First-principles data

We ran DFT-HSE06 on ClKO$_{4}$ (F$\bar{4}$3m) and found that its calculated direct gap E$_{g}$,dir is 6.911 eV. In experiments on ClKO4 (Pnma), the band gap is 6.0 eV (approximate value).

When Hf$_{2}$O$_{6}$Zr (P$\bar{3}$m1) (P = 2.5 GPa) is calculated with DFT-PBE, the calculated direct gap E$_{g}$,dir is 3.770 eV.

We ran DFT-PBEsol on o-hafnium dioxide (Pca2$_{1}$) and found that its calculated direct gap E$_{g}$,dir is 4.556 eV. In the lab, HfO2 (monoclinic, P21/c) shows a smallest direct gap of 5.61 eV (powder, 300 K, diffuse reflectance).

We ran DFT (LDA) on MgO$_{2}$Sn (P4mm) (P = 4 GPa) and found that its calculated direct gap E$_{g}$,dir is 1.444 eV.